Computed values

compound  symmetry  system  functional  result  measured
stannite copper zinc germanium selenide  -  +2% uniaxial strain along [110]  DFT (r2SCAN)  volume 21.9 Å³/atom  unstrained Cu2ZnGeSe4 (I-42m): volume = 21.73 Å³/atom (diffraction)
Au<sub>2</sub>NiSn  P4/mmm  -  DFT (r2SCAN)  bulk modulus 123 GPa  -
AlGaO<sub>7</sub>Zn<sub>4</sub>  P6<sub>3</sub>/mmc  -  DFT (PBEsol)  formation energy -1.83 eV/atom  -
ordered In<sub>0.4</sub>Ga<sub>0.6</sub>As<sub>0.2</sub>Sb<sub>0.8</sub>  R3m  -  PET-OMat-S (machine-learned potential)  volume 31.2 Å³/atom  -
Al<sub>2</sub>La<sub>3</sub>O<sub>9</sub>Ti  P-3m1  -3% biaxial strain in the (11-20) plane  PBEsol+DMFT  largest lasting moment of a d shell in the paramagnet 0.828 μB; largest instantaneous moment of a d shell 1.359 μB  -
CoGeNi<sub>3</sub>Pt  P3m1  -  MACE-MPA-0 (machine-learned potential)  bulk modulus 198 GPa  -
ordered CuSn<sub>0.5</sub>Ge<sub>0.5</sub>O<sub>3</sub>  Pmm2  -1% biaxial strain in the (001) plane  DFT-LDA  density of states within about 0.2 eV of the Fermi level 0.467 states/eV per atom  -
Al<sub>3</sub>Pt<sub>2</sub>  P-3m1  +2.25% shear strain between [0001] and [1-100]  hybrid DFT (HSE06)  density of states within about 0.2 eV of the Fermi level 0.148 states/eV per atom  -